We ran HSE06@PBE on an ultrathin sheet of GeBiSbS₄ (under an in-plane biaxial strain of +2%) (remark: doubtful) and found that its ionization potential (IP) is 6.10 eV.

We ran optB88-vdW on PbSiP2 (R3m) (remark: doubtful) and found that its directional harmonic mean hole mass ⟨1/mh*⟩⁻¹ is 0.473 m_e.

We ran LAK on ordered Ga₀.₈Al₀.₂P (R3m, No. 160) and found that its average electron effective mass is 0.35 m_e.

We ran DFT-PBE on ordered Sc₀.₂₅Ga₀.₂₅Al₀.₅N (Cm, No. 8) ((010)-plane biaxial strain: +1.6%) and found that its strain energy is 5.999 meV/atom and its mean in-plane stress σ∥ (positive = tensile) is 5.149 GPa.

We ran PW91 on dolomite-type BaB₂SnO₆ and found that its heat of formation is -2.50 eV atom⁻¹.

When sibirskite (CaHBO₃) ((001)-plane biaxial strain: -1%) is calculated with DFT-PBE, the strain energy is 1.020 meV/atom and the mean in-plane stress σ∥ (positive = tensile) is -1.288 GPa.

When Ru (elemental ruthenium) ((101̄0)-plane biaxial strain: -0.75%) is calculated with PET-OMAD-S (machine-learned potential), the mean atomic volume is 13.2 Å^3/atom. Experimentally, unstrained Ru (P63/mmc) has a volume of 13.55 Å³/atom (diffraction).

When Co2Ag (P-3m1) (on the lattice of Co2Pd) is calculated with LDA (VWN), the net spin moment is 1.08 Bohr magnetons per atom.

When NaCaCoF6 (C2/c) is calculated with PBE+U, the calculated k-mesh bandgap (can be wider than the actual bandgap, values under 0.1 eV given as 0) is 2.12 eV.

When ordered HgS₀.₅Se₀.₅ (R3̄m, No. 166) (in the Cd₂SSe lattice) is calculated with DFT-PBE, the mean nearest-neighbour distance is 2.787 angstrom and the average of the 6 shortest interatomic distances from the Hg site is 2.805 angstrom.

We ran DFT-PBEsol on ScIn₃C₃ (P6̄m2, No. 187) and found that its mean atomic volume is 17.5 Å^3/atom.

When W3MoSe6Te2 (P-6m2) is calculated with rev-vdW-DF2, the mean atomic volume is 21.7 Å^3/atom.

When monoclinic HfO2 (P21/c) (+1.5% uniaxial strain along [010]) is calculated with DFT-PBE, the longest O–neighbour distance in the first coordination sphere is 2.268 angstrom and the mean strain normal to the load axis is -0.583 %.

We ran DFT-PBE on TiVP₄O₁₄ (P1, No. 1) ((001)-plane biaxial strain: -2%) and found that its maximum site-projected spin moment is 0.781 Bohr magnetons, its strain energy is 3.808 meV/atom and its mean in-plane stress σ∥ (positive = tensile) is -2.244 GPa.

When ordered BaZr₀.₅Ti₀.₅O₃ (Pmm2, No. 25) ((001)-plane biaxial strain: -1.5%) is calculated with rigid-ion Morse (force field) (remark: doubtful), the strain energy is 7.108 meV/atom and the mean in-plane stress σ∥ (positive = tensile) is -5.675 GPa.

We ran MACE-MPA-0+D3(BJ) (machine-learned potential) on Li2BiNbO6 (R-3) and found that its K0 is 127 GPa.